Simulation summary

1. HfZrS4 in C2/c, 2D form, 2 ML: HSE06+D3 computed minimum direct band gap 1.990 eV
2. MgTiIrAl in F-43m: HSE12 computed minimum direct band gap 2.054 eV
3. Ga2AlB2As5 in Cm: DFT-HSE06 computed minimum direct band gap 1.084 eV
4. Ba2SrWO6 in C2/m, (010) face, 6.0 Å slab: DFT-HSE06 computed minimum direct band gap 3.526 eV
5. Rb2NaP in P63/mmc, (10-10) surface, 13.7 Å film: sX-LDA (remark: doubtful: the gap is so narrow that the bands may be crossed or inverted) computed minimum direct band gap 0.137 eV
6. Sc5Ga2N7 in C2/m, (100) face, 9.8 Å slab: DFT-HSE06 computed minimum direct band gap 2.054 eV
7. PtSeTe in P-3m1, 2D form, 1 monolayer: vdW-DF-C09 (remark: doubtful: the gap is so narrow that the bands may be crossed or inverted) computed minimum direct band gap 0.678 eV
8. MgAg2GeS4 in I-4, (100) face, 14.1 Å slab: HISS computed minimum direct band gap 2.910 eV
9. CdGeTeO6 in P312: r²SCAN+rVV10 computed minimum direct band gap 3.157 eV
10. TlCdSbCl6 in P312, (11-20) face, 10.2 Å slab: DFT-r2SCAN computed minimum direct band gap 3.615 eV
11. WMoS4 in Cmm2, sheet, 3 layers: HSE06+D3(BJ) computed minimum direct band gap 2.170 eV; vs experiment: bulk WMoS4 (alloy, P63/mmc): smallest direct gap 1.85 eV (photoluminescence)
12. Hg2ZnSTe2 in I-4m2, (100) face, 6.5 Å slab: HSEsol computed minimum direct band gap 1.401 eV